Simulation summary

Pb₃Al in Pm3̄m; LAK; bulk modulus 34 GPa
normal spinel SnZn₂O₄; MACE-MPA-0 (machine-learned potential); bulk modulus 153 GPa [experiment: bulk modulus = 150 GPa (inverse cubic spinel, 300 K, high-pressure synchrotron powder XRD)]
ordered Sn₀.₀₆₂₅Si₀.₄₃₇₅Ge₀.₅ in F4̄3m; GFN1-xTB (tight binding); bulk modulus 75 GPa
ScInO3 in Pna21; MACE-MPA-0 (machine-learned potential); bulk modulus 163 GPa
ordered Ta₀.₅Nb₀.₅VO₅ in P1; PET-OMAD-S (machine-learned potential); bulk modulus 138 GPa
AuKCl₄ in I4/mcm; LDA; bulk modulus 22 GPa
Hf5Zr in P-6m2; PET-MAD-S 1.6 (machine-learned potential); bulk modulus 82 GPa
CdMg₅Se₄S₂ in Cm; MACE-MPA-0 (machine-learned potential); bulk modulus 47 GPa
Al₃PtPd₃Ge in R3; MACE-MPA-0 (machine-learned potential); bulk modulus 140 GPa
B₆P₄SbAs in C222; GFN1-xTB (tight binding); bulk modulus 153 GPa
MoW₃Ta in Fmm2; EAM (force field); bulk modulus 276 GPa
gamma-CuI in F4̄3m; GFN1-xTB (tight binding); bulk modulus 53 GPa [experiment: bulk modulus = 35.5 GPa]
In3GaN4 in P-43m; GFN1-xTB (tight binding); bulk modulus 81 GPa
ordered Sn₀.₅Ge₀.₃Si₀.₂ in R3m; GFN1-xTB (tight binding); bulk modulus 53 GPa
ordered In₀.₅Ga₀.₅Sb in Pmn2₁; MACE-MPA-0 (machine-learned potential); bulk modulus 44 GPa
ordered BiSbSe₁.₅Te₁.₂₅S₀.₂₅ in Pm; PET-MAD-S 1.6+D3(BJ) (machine-learned potential); bulk modulus 32 GPa
Sc₃SN₂ in Immm; MACE-MPA-0 (machine-learned potential); bulk modulus 145 GPa
ordered In₀.₄Ga₀.₂Al₀.₄As in R3m; PBE; bulk modulus 56 GPa
Hg₃Cd₃S₃Te₂Se in P31m; PET-OMAD-S (machine-learned potential); bulk modulus 49 GPa
SnSi2Ge3N8 in Pm; PET-OMAD-S (machine-learned potential); bulk modulus 146 GPa
Cs₆OBrCl₃ in R3̄c; PBEsol; bulk modulus 12 GPa
ordered SrHf₀.₅Zr₀.₅N₂ in C2/m; PBEsol; bulk modulus 166 GPa
ordered NiGe₀.₅Si₀.₅ in Pmm2; PBE; bulk modulus 151 GPa
CsRb3Ba4I12 in Pm; PET-MAD-S 1.6 (machine-learned potential); bulk modulus 12 GPa